| compound | symmetry | case | theory | remark | result | expt. |
|---|---|---|---|---|---|---|
| gallium yttrium nitride GaY2N3 | No. 156 | - | LAK | - | orientationally averaged effective hole mass (harmonic average) 2.362 m_0 | - |
| zirconium tungsten silicide ZrW3Si4 | No. 25 | - | PET-OMAD-S (machine-learned potential) | doubtful: it relaxed to a cell whose proportions differ from the given one's by over 8% | volume 15.5 Å³ per atom | - |
| indium monosulfide | - | free-standing 2D crystal, uniaxial strain of +1.5% in the sheet plane, transverse to the shortest primitive vector, no Poisson relaxation | DFT-PBEsol | - | total energy per atom referenced to zero strain 0.965 meV/atom; 2D uniaxial stress σ (positive in tension) 0.928 N/m | - |
| As3 N5 | No. 44 | +2.4% equibiaxial strain in (100), other strain components zero | DFT-PBEsol | - | conduction-band effective mass 0.25 m_0 | - |
| Pd2TeSe3 | P21 | +1.6% biaxial strain in the (010) plane | DFT-PBEsol | - | d_max from Se to its first coordination shell 2.689 Å; εzz (z normal to the (010) plane) -1.638 % | - |
| Co2FeSi | Fm-3m | - | DFT-PBE | - | magnetic moment per atom 1.35 μB per atom | saturation moment per atom 1.468 μB |
| niobium titanium molybdenum carbide NbTi2MoC4 | No. 35 | - | MACE-MPA-0 (machine-learned potential) | without LO-TO splitting | top zone-centre optical mode 544 1/cm | - |
| CdZn3S4 | P3m1 | - | DFT-r2SCAN | without LO-TO splitting | top zone-centre optical mode 344 1/cm | - |
| Hf3 N8 Si3 | No. 6 | - | MACE-MPA-0+D3(BJ) (machine-learned potential) | without LO-TO splitting | top zone-centre optical mode 865 1/cm | - |
| intermetallic CuRhAl2 | No. 123 | - | DFT (LDA) | - | volume 12.7 Å³ per atom | - |
| nickel phosphorus trisulfide | No. 12 | +1% equibiaxial strain in (001), other strain components zero | DFT (LDA) | doubtful: the gap is so narrow that the bands may be inverted | conduction-band effective mass 1.21 m_0 | - |
| intermetallic Nb3Mo3Co7 | No. 160 | - | DFT (LDA) | - | a-axis lattice constant 4.710 Å; c-axis lattice parameter 25.20 Å; crystallographic density Dx 10.07 g/cm^3; average distance from each atom to its closest neighbor 2.443 Å | - |
| hexagonal lanthanum oxide | No. 164 | -4.5% equibiaxial strain in (11-20), other strain components zero | DFT-PBE | doubtful | conduction-band effective mass 1.41 m_0 | - |
| Cd1 Ge1 O4 Sn2 | No. 8 | - | rev-vdW-DF2 | - | calculated E_gap 0.63 eV | - |
| antimony telluride | No. 166 | +1% equibiaxial strain in (0001), other strain components zero | HSE06+D3(BJ) | doubtful: the step to a band edge, which was taken from another method's bands, may not hold here | calculated E_gap 0.00 eV | unstrained Sb2Te3 (layered quintuple-layer structure, R-3m): band gap 0.2 eV (scanning tunneling spectroscopy) |
| intermetallic MnCoPtNi | No. 25 | - | DFT-PBEsol | - | formation energy per atom -0.02 eV atom⁻¹ | - |
| Al1 B1 In2 Sb4 | No. 8 | - | DFT-r2SCAN | doubtful: the result may have an error that comes from the set-up or the analysis | average distance from the Sb site to its first coordination shell 2.568 Å | - |
| w-boron nitride | - | +3% equibiaxial strain in (0001), other strain components zero | DFT (LDA) | without LO-TO splitting | top zone-centre optical mode 1096 1/cm | unstrained BN (hexagonal, AA' stacking, P63/mmc): highest zone-centre phonon 1367 cm⁻¹ (infrared spectroscopy) |
| intermetallic Ir2CoAl3 | No. 12 | ε_[010] = +2.4%, uniaxial | DFT-r2SCAN | - | magnetic moment per atom 0.11 μB per atom | - |
| stannite-type CFTSe | - | - | DFT (LDA) | - | average DOS within approximately ±0.2 eV of the Fermi level 0.471 states/eV per atom; spin polarisation near the Fermi level -33.35 %; maximum spin magnetic moment on a single atom 2.959 μB | - |
| gold dioxide | No. 63 | - | rVV10 | - | bulk elastic modulus 49 GPa | - |
| potassium iron arsenide KFe2As2 | No. 139 | ε_[110] = -1.5%, uniaxial | DFT-PBE | - | volume 19.7 Å³ per atom | - |
| face-centered cubic lanthanum | - | - | optB86b-vdW | - | bulk elastic modulus 26 GPa | bulk modulus 23.1 GPa (fcc) |
| BiSbSe3 | - | sheet | PET-OMAD-S+D3(BJ) (machine-learned potential) | without LO-TO splitting | top zone-centre optical mode 216 1/cm | - |
| Mo1 Se3 Te1 W1 | No. 156 | ε_[1-100] = -4.5%, uniaxial | rev-vdW-DF2 | - | average transverse strain 0.953 % | - |
| YTiZr2 | P3m1 | -1.5% biaxial strain in the (0001) plane | PET-OMAD-S (machine-learned potential) | - | volume 22.2 Å³ per atom | - |
| niobium silicide Nb3Si | No. 82 | - | LAK | - | calculated E_gap 0.00 eV | Nb3Si (A15, Pm-3n): band gap 0 eV (a metal, no gap) |
| gallium aluminum nitride Ga5AlN6 | No. 157 | +2% strain along [11-20], no Poisson relaxation | DFT-PBE | - | orientationally averaged effective hole mass (harmonic average) 0.434 m_0; total energy per atom referenced to zero strain 4.538 meV/atom; stress along the uniaxial loading direction (positive for tension) 6.384 GPa | - |
| Hg1 Mg1 Se1 Te1 | No. 160 | [11-20], [0001] shear strain component = +6.75% | GW (G₀W₀@PBE) | - | calculated min. direct gap 0.818 eV | - |
| manganese dioxide | No. 205 | ferromagnetic (001) planes stacked antiferromagnetically | rSCAN | doubtful: it includes the strain energy of another functional's geometry | E − EFM (FM-initialized reference) -61.41 meV per Mn atom | - |
| aluminum tantalum nitride Al3Ta3N8 | No. 166 | - | DFT-PBE | - | orientationally averaged effective hole mass (harmonic average) 0.666 m_0 | - |
| Ge6 Si5 Sn1 | No. 156 | +3% (0001) biaxial strain | DFT-r2SCAN | - | total energy per atom referenced to zero strain 21.97 meV/atom; mean in-plane stress σ∥ (positive = tensile) 4.988 GPa | - |